Calculated properties

compound & symmetry & system & functional & remark & result & experiment \\
\hline
beta-Li₃TaO₄ & - & Nb_Ta, substituted fraction x = 1/4 & DFT-HSE06 & - & calculated widest gap near the Fermi level 5.862 eV; calculated gap between filled and empty levels 5.862 eV & undoped Li3TaO4 (C2/c): smallest direct gap 4.85 eV (diffuse reflectance) \\
Sc2Zn2Al & P4/mbm & (100) surface, 10.1 Å film & PET-OMAD-S (machine-learned potential) & - & surface energy 1.46 J/m² & - \\
eta-TiNi₃(0001) & - & 6.2 Å thick layer & DFT-PBEsol & - & density of states within about 0.2 eV of the Fermi level 1.258 states/eV per atom & - \\
Y₃ScIn₄(110) & P4/mmm & 5.1 Å thick layer & DFT-PBEsol & - & density of states within about 0.2 eV of the Fermi level 1.076 states/eV per atom & - \\
IrB₂ & Pmmn & - & DFT-r2SCAN & - & lattice constant a 3.152 Å; lattice constant b 4.535 Å; lattice constant c 4.021 Å; density 12.36 g/cm³; mean distance to the nearest neighbour 1.924 Å; mean distance from Ir to its 8 nearest neighbours 2.208 Å & - \\
Ti₈GaC₄ & I4/m & Zr_Ti (site 2 of 2), doped with 12.5% zirconium & DFT-HSE06 & - & density of states within about 0.4 eV of the Fermi level 0.404 states/eV per atom & - \\
Pb4Sn2Se3Te3 & P1 & neutral Te-on-Se antisite (site 2 of 3), 24-atom cell & M06-SX & - & calculated widest gap near the Fermi level 0.473 eV; calculated gap between filled and empty levels 0.473 eV & - \\
SnGe₆Si & I4̄ & Pb_Ge (site 2 of 3), substituted fraction x = 1/24 & GW (G₀W₀@r²SCAN) & - & calculated widest gap near the Fermi level 0.490 eV; calculated gap between filled and empty levels 0.490 eV & - \\
Pd2Sn & Pnma & - & r²SCAN-L & doubtful: it includes the strain energy of another functional's geometry & formation energy -0.48 eV per atom & - \\
Li₈N₂Te & I4₁md & P_N, substituted fraction x = 1/8 & optB88-vdW & - & calculated widest gap near the Fermi level 2.163 eV; calculated gap between filled and empty levels 2.163 eV & - \\
Nb₂TeS₂ & Cm & - & DFT-r2SCAN & - & density of states within about 0.4 eV of the Fermi level 0.342 states/eV per atom & - \\
LuScHfO5 & Cmc21 & - & DFT-r2SCAN & - & calculated widest gap near the Fermi level 5.164 eV; calculated gap between filled and empty levels 5.164 eV & - \\
PtAu₃(110) & Pmmm & 11.6 Å thick layer & r²SCAN+SOC & - & surface energy 1.10 J/m² & - \\
Li2PdBr6 & P-31m & sheet, 1 layer & HSEsol & - & calculated band gap 2.28 eV & - \\
WSTe & P6̄m2 & Cl_Te, substituted fraction x = 1/8 & r²SCAN+D3(BJ) & - & lattice constant a 3.311 Å; lattice constant c 13.34 Å; mean distance from the doped site to its 3 nearest neighbours 2.502 Å; change in volume per atom -1.206 % & - \\
thortveitite-type Ca₂As₂O₇(110) & C2/m & 16.6 Å thick layer & PBEsol+D3(BJ) & doubtful: it includes the strain energy of another functional's geometry & surface energy 0.82 J/m² & - \\
RhNi3 & Pmmn & (100) surface, 8.2 Å film & r²SCAN+rVV10 & - & work function 5.05 eV & - \\
ZrS₃ & P2₁/m & Ag_Zr, doped with 12.5% silver & rev-vdW-DF2 & - & net spin moment of the cell 0.904 μB; largest spin moment on one atom 0.117 μB & - \\
RuIr₂NiAl₄(110) & P4mm & 6.3 Å thick layer & SOGGA & - & density of states within about 0.2 eV of the Fermi level 0.557 states/eV per atom & - \\
Ga₂BP₃ & Cm & - & HISS & - & calculated smallest direct gap 2.592 eV; hole mass (harmonic mean over directions) 0.263 m_e & - \\
Rh₄CuZnGa₂ & P4/mmm & Ag_Cu, substituted fraction x = 1/4 & PET-OMat-S (machine-learned potential) & - & substitution energy 0.82 eV & - \\
Au₅Al(101̄0) & P6̄2m & 12.9 Å thick layer & HSE12s & doubtful & work function 4.86 eV & - \\
Cu₂HfSSe₂ & P1̄ & neutral S_Se (6-fold site), 24-atom cell, μ_i = μ_i(pure element) & DFT-HSE06 & - & formation energy -0.10 eV & - \\
Cu4ZnAl3 & Pmma & In substituting for Al (site 1 of 3), 1 in 12 & DFT-PBEsol & doubtful & substitution energy 0.89 eV & - \\
Al2B3P4As & R3m & (11-20) surface, 3.5 Å film & HISS & - & ionization potential 6.06 eV & - \\
Hf₅In₂ & C2/m & - & DFT (LDA) & - & density of states within about 0.2 eV of the Fermi level 0.960 states/eV per atom & - \\
HfCrAl₆ & P4/mmm & neutral Va_Cr, 32-atom supercell & r²SCAN+rVV10 & - & density of states within about 0.4 eV of the Fermi level 0.296 states/eV per atom; spin polarisation near the Fermi level -18.52 %; net spin moment of the cell 5.464 μB; largest spin moment on one atom 2.741 μB & - \\
TaVRuAl & F-43m & neutral V-on-Ru antisite, 32-atom cell & DFT-r2SCAN & doubtful & net spin moment of the cell 20.99 μB; largest spin moment on one atom 2.288 μB & - \\
Sc₆Ge₂PTe₃ & C2/m & - & PET-OMAD-S (machine-learned potential) & - & volume 22.1 Å³ per atom & - \\
PtNi3 & R-3m & (10-10) surface, 5.3 Å film & DFT (LDA) & - & work function 5.14 eV & - \\
Zr₂V₃Ir & P6₃/mmc & - & HSE12s & - & calculated band gap 0.00 eV & - \\
NiAgCu3 & R3m & (11-20) surface, 5.2 Å film & DFT-PBEsol & - & surface energy 1.71 J/m² & - \\